First-principles data

Formula  Symmetry  System  Theory  Computed bandgap [eV]  lab value
Sr2NbTiO6 (strontium niobium titanium oxide)  P4/mmm  -  PBE+U  0.0  -
Mo2Se3Te  P3m1  +1.5% uniaxial deformation along [0001]  HSE06@PBE  1.1  Mo2Se3Te (alloy, P63/mmc): optical gap 1.42 eV (1 layer, photoluminescence peak)
Hg5S4Te  I-4m2  +1% biaxial strain in the (100) plane  LDA  0.0  -
ErRePt4 intermetallic  F-43m  -  PBEsol  0.0  -